{"formula": "Ni₅Mo", "sg": "P6̄2m, #189", "xc": "EAM (force field)", "remark": "without LO-TO splitting", "highest zone-center phonon [cm⁻¹]": 293}
{"formula": "W₂GaAlSc₂O₁₂", "sg": "P3̄, #147", "xc": "N12", "electron effective mass [electron masses]": 1.54}
{"formula": "ordered Cd₀.₅Hg₀.₅Se", "sg": "Pmn2₁, #31", "xc": "HISS+SOC", "calculated band gap [eV]": 0.8}
{"formula": "smithsonite (ZnCO₃)", "observed": "refractive index = 1.7", "xc": "HSE06+BSE", "binding energy of the lowest direct exciton [eV]": 1.576, "energy of the lowest bright exciton [eV]": 6.064, "refractive index at 589 nm with excitons": 1.842}
{"formula": "FeC2N2S2", "sg": "P-1", "observed": "FeC2N2S2 (C2/m): ordered moment = 4.95 μB (for Fe, 10 K, neutron powder diffraction)", "xc": "rVV10+SOC", "largest spin moment on one atom [μB]": 1.762, "largest orbital moment on one atom, in size [μB]": 0.057}
{"formula": "Cu₄CaAs₂", "sg": "R3̄m, #166", "xc": "PET-OMAD-S (machine-learned potential)", "lowest optical phonon at the zone centre (negative if imaginary) [cm⁻¹]": 67.23}
{"formula": "Cu₃SrSi₂", "sg": "P6/mmm, #191", "xc": "vdW-DF2", "remark": "without LO-TO splitting", "highest zone-center phonon [cm⁻¹]": 229}
{"formula": "BiTeF", "sg": "R3̄m, #166", "xc": "PET-MAD-S 1.6 (machine-learned potential)", "bulk modulus [GPa]": 55}
{"formula": "RbGeSbBr₆", "sg": "P312, #149", "case": "+1% uniaxial strain along [0001]", "xc": "GGA-PBEsol", "lowest optical phonon at the zone centre (negative if imaginary) [cm⁻¹]": 15.15, "mean electronic relative permittivity": 4.050, "long-wavelength refractive index (mean over directions)": 2.013, "birefringence (extraordinary less ordinary index)": -0.327}
{"formula": "GaCr₂C", "sg": "R3m, #160", "observed": "GaCr2C (MAX phase, P63/mmc): bulk modulus = 188 GPa", "xc": "GGA-PBEsol", "bulk modulus [GPa]": 208}
{"formula": "HgMgNa₂F₆", "sg": "R3, #146", "case": "+0.5% uniaxial strain along [1-100]", "xc": "GW (G0W0@PBE)", "calculated smallest direct gap [eV]": 6.098}
{"formula": "Ni₂Ti", "sg": "Cmcm, #63", "xc": "HISS", "remark": "doubtful", "volume [Å³ per atom]": 12}
{"formula": "PdNi2InSb", "sg": "P3m1", "case": "at 7.5 GPa", "xc": "AM05", "density of states within about 0.2 eV of the Fermi level [states/eV per atom]": 0.493}
{"formula": "ZrHfSr₂O₆", "sg": "Pm, #6", "xc": "r2SCAN meta-GGA", "remark": "doubtful", "hole mass (harmonic mean over directions) [m_e]": 3.282}
{"formula": "ordered Mg₀.₂₅Cd₀.₇₅S", "sg": "C2/m, #12", "xc": "LC-ωPBE", "lowest optical phonon at the zone centre (negative if imaginary) [cm⁻¹]": 73.35}
{"formula": "PdAu₃", "sg": "P6₃/mmc, #194", "case": "on the lattice of Au3Cu", "xc": "r2SCAN meta-GGA", "phonon-limited resistivity at 300 K [μΩ cm]": 3}